DyRh3Si2 (P6/mmm): theory against experiment

Volume: calculated: DFT-r2SCAN 15.81 Å³/atom | expt.: 15.38 Å³/atom (diffraction)